| compound | symmetry | system | method | result | measured |
|---|---|---|---|---|---|
| Ag<sub>2</sub>MgGeS<sub>4</sub> | Pc, No. 7 | - | DFT (r2SCAN) | crystal density 4.09 g/cm^3; signed distance to the hull of all other phases (positive above) 0 meV/atom; cohesive energy (E<sub>coh</sub>) 3.54 eV/atom | - |
| TaTc | Pm-3m, No. 221 | - | DFT (r2SCAN) | electron–phonon coupling constant times mean square phonon energy 67.1 meV²; r2SCAN logarithmically averaged phonon energy ħω_log 21.1 meV | - |
| cadmoselite (CdSe) | - | temperature: 300, grain: 20 | DFT (PBEsol) | maximum directional κ<sub>lat</sub> at T = 300 K from the phonon BTE with PBEsol force constants 6.98 W/m·K; average κ<sub>L</sub> at 300 K without isotope scattering (PBEsol, phonon BTE) 6.42 W/m·K; four-phonon scattering fraction for heat-carrying phonons at 300 K (BTE, PBEsol) 42.7 %; mean free path at which the normalised cumulative κ<sub>ph</sub> reaches 0.5 at 300 K in PBEsol BTE calculations 112.3 nm; κ<sub>lat</sub> (a axis, 300 K, PBEsol BTE) 5.97 W/m·K; PBEsol phonon thermal conductivity in the b direction at 300 K from Boltzmann transport theory 5.97 W/m·K | thermal conductivity = 6.2 W/(m K) (hexagonal, point group 6mm, single crystal, in the basal plane, 293 K) |
| ScNi<sub>3</sub>Zn<sub>9</sub> | C2/m, No. 12 | - | DFT (r2SCAN) | V/N 13.7 Å³/atom | - |
| HfAsTe | Immm, No. 71 | - | Boltzmann equation in r2SCAN | relative coherence contribution to the lattice thermal conductivity at 300 K (BTE, r2SCAN) 0.60 %; average relative linewidth ⟨Γ/ω⟩ at 300 K from the r2SCAN phonon Boltzmann equation 0.34 % | - |
| MgAl<sub>2</sub>S<sub>4</sub> | R-3m, No. 166 | - | hybrid DFT (HSE06) | calculated E<sub>g</sub> (direct) 3.17 eV | MgAl2S4 (Pnma): band gap = 4.14 eV (single crystal, 300 K, optical energy gap) |
| (1 1 2) SrMg<sub>6</sub>MnO<sub>8</sub> surface | P4/mmm, No. 123 | - | r2SCAN+U | VBM depth below vacuum 5.15 eV | - |
| MgTa<sub>4</sub>VO<sub>12</sub> | P1, No. 1 | - | r2SCAN+U | modulus of rigidity (G) 77 GPa; Young's modulus of elasticity 191 GPa | - |